crystal, symmetry, theory, remark, result, measured
VCoAl5, P4/mmm, r2SCAN, -, site magnetic moment (max.) 1.78 μ_B; magnetization 0.21 T; abs((N_↑ − N_↓)/(N_↑ + N_↓)) at EF 25 %; min(E_non-FM) − EFM 3 meV per magnetic atom, -
monoclinic RbGaRu2O6, "P2_1/m, No. 11", r2SCAN+rVV10, -, site magnetic moment (max.) 0.60 μ_B; magnetization 0.16 T; abs((N_↑ − N_↓)/(N_↑ + N_↓)) at EF 100 %; min(E_non-FM) − EFM 0.0 meV per magnetic atom, -
cubic ZrVF6, "Fm-3m, No. 225", HSE06, -, site magnetic moment (max.) 2.28 μ_B; magnetization 0.00 T; min(E_non-FM) − EFM -2 meV per magnetic atom, -
orthorhombic PaNiGe, "Pnma, No. 62", r2SCAN, -, site magnetic moment (max.) 0.49 μ_B; magnetization 0.19 T; abs((N_↑ − N_↓)/(N_↑ + N_↓)) at EF 16 %; min(E_non-FM) − EFM 14 meV per magnetic atom, -
orthorhombic Y3FeC2, "Pmmm, No. 47", r2SCAN, -, site magnetic moment (max.) 1.89 μ_B; magnetization 0.00 T; abs((N_↑ − N_↓)/(N_↑ + N_↓)) at EF 0.0 %; min(E_non-FM) − EFM -89.8 meV per magnetic atom, -
monoclinic Fe2B3O6(OH)2, "Cm, No. 8", r2SCAN+U, -, site magnetic moment (max.) 3.98 μ_B; magnetization 0.00 T; min(E_non-FM) − EFM -16 meV per magnetic atom, -
Na2PdF4, I4/mmm, r2SCAN+rVV10, -, site magnetic moment (max.) 0.07 μ_B, -
trigonal RbVMoCl6, "P3m1, No. 156", r2SCAN+rVV10, -, site magnetic moment (max.) 2.25 μ_B; magnetization 0.00 T, -
rhombohedral NbVCl6, "R-3, No. 148", r2SCAN+U, -, site magnetic moment (max.) 2.45 μ_B; magnetization 0.00 T, -
rhombohedral Li5Fe3O8, "R-3m, No. 166", r2SCAN+U, -, site magnetic moment (max.) 3.95 μ_B; magnetization 0.25 T; abs((N_↑ − N_↓)/(N_↑ + N_↓)) at EF 0.0 %; min(E_non-FM) − EFM -10 meV per magnetic atom, -
D03 Fe3Co, "Fm-3m, No. 225", PBE, -, site magnetic moment (max.) 2.65 μ_B; magnetization 2.35 T; abs((N_↑ − N_↓)/(N_↑ + N_↓)) at EF 18 %; min(E_non-FM) − EFM 227 meV per magnetic atom, Fe3Co (phase not stated): saturation magnetisation = 2.504 T (298 K)
MnF4, Fdd2, r2SCAN+rVV10, the magnetic order is undecided, site magnetic moment (max.) 2.31 μ_B; magnetization 0.57 T; min(E_non-FM) − EFM 0.1 meV per magnetic atom, -
monoclinic Sr2ScRuO6, "P2_1/m, No. 11", r2SCAN, -, site magnetic moment (max.) 1.47 μ_B; magnetization 0.00 T; min(E_non-FM) − EFM -53 meV per magnetic atom, "Sr2ScRuO6 (P21/c): ordered moment = 1.97 μB (for Ru, 3 K, neutron powder diffraction)"
rhombohedral Fe2CrVO6, "R-3, No. 148", r2SCAN, -, site magnetic moment (max.) 3.73 μ_B; magnetization 0.59 T; min(E_non-FM) − EFM -244 meV per magnetic atom, -
orthorhombic WHBr2, "Cmcm, No. 63", r2SCAN+U+rVV10, -, site magnetic moment (max.) 1.04 μ_B; magnetization 0.00 T; min(E_non-FM) − EFM -515 meV per magnetic atom, -
hexagonal CrRh, "P6_3/mmc, No. 194", r2SCAN, -, site magnetic moment (max.) 3.00 μ_B; min(E_non-FM) − EFM -490 meV per magnetic atom, -